First-principles data

At the PBEsol level, GeSe2O6 [P2_1/c] (biaxially strained by +0.5% in the (100) plane) shows an E_strained − E_unstrained of 0.148 meV/atom and an average in-plane stress (tensile positive) of 0.342 GPa.
At the PBEsol+DMFT level, TiPt5P [P4/mmm] shows a largest persistent d-electron local moment in the paramagnet of 0.222 μ_B, a largest instantaneous d-shell moment m_inst of 1.563 μ_B and a ratio of the quasiparticle effective mass to the band mass of 1.111.
According to r²SCAN, arsenopyrite-type IrN2 (biaxially strained by +2.4% in the (010) plane) has a lowest optical phonon frequency at Γ (imaginary shown as negative) of 165.7 cm^-1.
According to DD-r2SCANH, In2GaAl2N5 [R3m] (+2% [1-100] uniaxial strain) has a calculated min. direct gap of 2.285 eV.
At the PBEsol level, Cs2HgSnS4 [C2] shows a volume of 31.5 Å3/atom.
At the PBEsol level, Zn7Rh2 [P-31m] (remark: without LO-TO splitting) shows a top zone-centre optical mode of 203 cm^-1.
At the PBEsol level, TiNb5 [Cmmm] (at 5 GPa) shows an average DOS within approximately ±0.2 eV of the Fermi level of 1.509 states/eV per atom.
According to HSE06, Ga3Al2BP6 [P3m1] (on the lattice of Ga3Al2BAs6) (remark: without LO-TO splitting) has a top zone-centre optical mode of 682 cm^-1.
At the HSE06 level, fluorite-type PtGa2 (+1% [001] uniaxial strain) (remark: without LO-TO splitting) shows a top zone-centre optical mode of 169 cm^-1.
According to PET-OMat-S+D3(BJ) (machine-learned potential), CsSiS3 [P-1] has a volume of 27.5 Å3/atom.
According to PET-OMat-S (machine-learned potential), V2Co3Al [P4/mmm] has a volume of 12.0 Å3/atom.
According to OFR2, Ti2N [R-3m] (with the lattice vectors of Hf2N) has an average DOS within approximately ±0.2 eV of the Fermi level of 0.953 states/eV per atom and a mean Fermi speed of 2.593 10⁵ m/s.
At the Stillinger-Weber (force field) level, Zn3Se2Te [Imm2] (biaxially strained by -1.5% in the (001) plane) shows a volume of 24.4 Å3/atom.
According to HISS, zircon-type ScVO4 (at 8 GPa) (remark: without LO-TO splitting) has a top zone-centre optical mode of 1035 cm^-1. Measurements on ScVO4 (I41/amd) at ambient pressure find a highest zone-centre phonon of 914.2 cm⁻¹ (powder, Raman).
At the HSE06 level, Ti2NbMoN4 [P-6m2] shows an average DOS within approximately ±0.2 eV of the Fermi level of 0.402 states/eV per atom.
According to r²SCAN, PtSiP2 [P-4m2] (with the lattice vectors of NiSiP2) has an average DOS within approximately ±0.2 eV of the Fermi level of 0.265 states/eV per atom, a mean Fermi speed of 6.333 10⁵ m/s, an intraband plasma frequency ωp (isotropic average) of 4.382 eV, a free-carrier plasma energy in the ab plane of 4.728 eV, a Drude plasma energy ħω_p along the c axis of 3.592 eV and an orientation-averaged ρλ product of 18.42 10⁻¹⁶ Ω m².
At the B1WC level, K2Na2SSe [P4mm] shows a calculated band gap of 3.20 eV.
According to r2SCAN-L, Pt2Al3 [P-3m1] has a volume of 16.0 Å3/atom.
At the LDA level, chalcopyrite ZnSiN2 shows a conduction-band effective mass of 0.36 m₀.
At the PBEsol+DMFT level, MnRhCoSi [F-43m] shows a calculated band gap of 0.00 eV.
According to r²SCAN, Ba2MgAl2O6 [R-3m] has a static dielectric constant ε0 of 15.2.
At the DD-RSH-CAM level, TaOCl2Br [C2/m] shows a calculated band gap of 4.87 eV.
According to BLYP+U, Sr2RuHgO6 [C2/m] (on the lattice of Sr2RuZnO6) has an average DOS within approximately ±0.2 eV of the Fermi level of 0.425 states/eV per atom, a spin polarization around the Fermi energy of 94.27 % and a largest single-site spin moment (m_max) of 1.271 μ_B.
At the LDA level, Ti4CoAg [P4/mmm] shows a volume of 14.7 Å3/atom.
At the LDA level, Sn2Si [Imma] (remark: doubtful: it includes the strain energy of another functional's geometry) shows a formation energy per atom of 0.11 eV per atom.
At the r²SCAN level, Ir3NiSi2 [P-4m2] shows an average DOS within approximately ±0.4 eV of the Fermi level of 0.562 states/eV per atom.
According to HSE06+D3, Mg2Al2S3Te2 [P-3m1] (at 4.5 GPa) has a calculated band gap of 2.68 eV.
At the HSE06 level, CoNi2MgC [P4/mmm] (remark: doubtful: the cells may be in different spin or electronic states, so their differences needn't come from the stated change) shows a volume of 10.6 Å3/atom.
According to r²SCAN, GaBP2 [P-4m2] (-0.8% uniaxial strain along [100]) has a calculated band gap of 0.58 eV.
According to B1WC, LiHfPtAl [F-43m] (with the lattice vectors of LiHfPtIn) has a calculated band gap of 1.79 eV.
According to PBEsol, Zn6S5O [Pm] has a conduction-band effective mass of 0.17 m₀.
At the HSE06 level, Fe2C [I4/mcm] shows a net magnetic moment μ of 1.95 μ_B/atom. Measurements on Fe2C (ε) find a saturation moment per atom of 1.15 μB.